| Crystal | Symmetry | System | experiment | Theory | Remark | Result |
|---|---|---|---|---|---|---|
| HgCd2SSe2 | Cmc21 | - | - | WC | - | volume 27 Å³ per atom |
| CaBiO2I | I4mm | - | - | mBJ | - | onset of strong absorption (10 per μm) 3.577 eV; reflectance at 589 nm 14.94 %; refractive index at 589 nm 2.260; extinction coefficient at 589 nm 0.000; refractive index at 193 nm 2.613; extinction coefficient at 193 nm 1.530 |
| Au2SbTe | Cm | - | - | N12 | - | density of states within about 0.4 eV of the Fermi level 0.444 states/eV per atom |
| NbLaCa2O6 | I4/m | - | - | r2SCAN meta-GGA | - | volume 14 Å³ per atom |
| VRbN2 | Fd-3m | - | - | HSE06 hybrid DFT | - | lattice constant a 8.204 Å; density 3.956 g/cm³; mean distance to the nearest neighbour 2.182 Å; mean distance from Rb to its 20 nearest neighbours 3.462 Å |
| CoS | F-43m | - | - | PBEsol+DMFT | - | calculated band gap 0.0 eV |
| LiY3La2S8 | P1 | - | - | r2SCAN+SOC | - | volume 22 Å³ per atom |
| In4Sr | I4/mmm | - | - | GGA-PBEsol | without LO-TO splitting | highest zone-center phonon frequency 179 cm⁻¹ |
| Al2InSeS2 | C2/m | - | - | r2SCAN+D3(BJ) | - | formation energy -0.9 eV per atom |
| NiCuSb | P4/nmm | on the lattice of RhNiSb | - | r2SCAN meta-GGA | - | mean distance to the nearest neighbour 2.589 Å; mean distance from the Cu site to its 13 nearest neighbours 2.972 Å |
| ThNa2P2 | P-3m1 | +4.5% uniaxial strain along [0001] | - | RS-DDH | - | calculated band gap 2.0 eV |
| GeSi10C | P3m1 | - | - | r2SCAN meta-GGA | - | formation energy 0.2 eV per atom |
| CrAu5 | P4/mmm | - | - | MACE-MPA-0 (machine-learned potential) | not the ground state; without LO-TO splitting | highest zone-center phonon frequency 201 cm⁻¹ |
| Al2Ga2GeSb2Te | C2 | - | - | WC | doubtful: it includes the strain energy of another functional's geometry | formation energy -0.1 eV per atom |
| Pt2Nb3Mo3 | R32 | - | - | r2SCAN meta-GGA | doubtful: the average over energy may be far from the value at the Fermi level itself, and can even change the other way | density of states within about 0.2 eV of the Fermi level 1.088 states/eV per atom |
| tetragonal SiS2 | - | - | a = 5.42, c = 8.718 Å (diffraction); SiS2 (Ibam): density = 2020 kg/m³ (298 K) | r2SCAN meta-GGA | - | lattice constant a 5.544 Å; lattice constant c 8.697 Å; density 2.291 g/cm³; mean distance to the nearest neighbour 2.136 Å |